[hybrid DFT (HSE06)] Mg5S3Se2 (R3m), (11-20) facet, 6.2 Å film: calculated lowest direct band-gap energy E_dir = 3.845 eV
[PBE0@PBE] wurtzite aluminum phosphide, (11-20) facet, 3.9 Å film: calculated lowest direct band-gap energy E_dir = 3.880 eV; vs lab value: bulk AlP (phase not stated): smallest direct gap = 3.62 eV (77 K)
[HSE06+D3(BJ)] indium sulfide (R-3c), (0001) facet, 11.7 Å film: calculated lowest direct band-gap energy E_dir = 1.723 eV; vs lab value: bulk In2S3 (β, I41/amd): smallest direct gap = 2.0 eV (300 K, optical)
[HSE06@PBE] GeSiN2O (P21), (100) facet, 9.6 Å film: calculated lowest direct band-gap energy E_dir = 4.545 eV
[vdW-DF-cx] AgCl, (110) film, about 10 Å thick: calculated lowest direct band-gap energy E_dir = 1.170 eV
[MS2] GaAl2P3 (P3m1), (11-20) facet, 7.7 Å film: calculated lowest direct band-gap energy E_dir = 1.780 eV
[DFT (LDA)] Pb5S4Se (R-3m), (11-20) facet, 8.4 Å film: calculated lowest direct band-gap energy E_dir = 1.205 eV
[DFT (LDA)] Zn2SSe (P3m1), (11-20) surface, 3.9 Å film: calculated lowest direct band-gap energy E_dir = 3.280 eV
[DFT (PBEsol)] defect stannite zinc thiogallate, (101) facet, 18.6 Å film: calculated lowest direct band-gap energy E_dir = 1.860 eV
[DFT (PBEsol)] GaAlN2 (P3m1), (11-20) facet, 7.9 Å film: calculated lowest direct band-gap energy E_dir = 2.149 eV
[DFT (PBEsol)] ScAgP2S6 (P-31c), freestanding sheet, 2 layers: calculated lowest direct band-gap energy E_dir = 1.900 eV
[hybrid DFT (HSE06)] LiCuClBr (P3m1), (11-20) surface, 3.9 Å film: calculated lowest direct band-gap energy E_dir = 4.131 eV
[hybrid DFT (HSE06)] magnesium germanium nitride (P3m1), (11-20) facet, 6.5 Å film: calculated lowest direct band-gap energy E_dir = 2.201 eV; vs lab value: MgGeN2 (Pna21): band gap = 4.28 eV (film, optical transmittance)
[PBE0] InGaSSe (R3m), freestanding sheet, 3 layers: calculated lowest direct band-gap energy E_dir = 2.246 eV
[HSE06@PBE] ZnCd2Se2Te (P3m1), (11-20) surface, 8.8 Å film: calculated lowest direct band-gap energy E_dir = 2.164 eV
[PBEsol+D3(BJ)] HP3-silicon disulfide, (110) facet, 8.0 Å film: calculated lowest direct band-gap energy E_dir = 2.345 eV